Calculated properties

[PET-OMat-S (machine-learned potential)] tetragonal Ti₃Co₂ [P4/mmm]: formation energy = -0.32 eV/atom
[PET-MAD-S 1.6 (machine-learned potential)] orthorhombic Si₃Ge₂C [Cmc2₁]: formation energy = 0.10 eV/atom
[DFT (r2SCAN)] Ba4GaTaO8 [Cmmm]: formation energy = -2.98 eV/atom
[r2SCAN+rVV10] orthorhombic Ni₃P [Cmcm]: formation energy = -0.44 eV/atom; vs measured: Ni3P (I-4): formation enthalpy = -50.2 kcal/mol, or -0.544 eV/atom (298 K)
[DFT (r2SCAN)] monoclinic RuOsTe₂Se₂ [C2]: formation energy = -0.26 eV/atom
[PET-OMAD-S (machine-learned potential)] orthorhombic Ba₈Cu₅AuZn₂ [Fmm2] (remark: doubtful: it relaxed to a cell whose proportions differ from the given one's by over 8%): formation energy = -0.08 eV/atom
[DFT (r2SCAN)] Mg2Sc2MnS6 [C2/m]: formation energy = -1.82 eV/atom
[DFT (r2SCAN)] Mg2Si [Fm-3m]: formation energy = -0.20 eV/atom; vs measured: formation enthalpy = -67 kJ/mol, or -0.23 eV/atom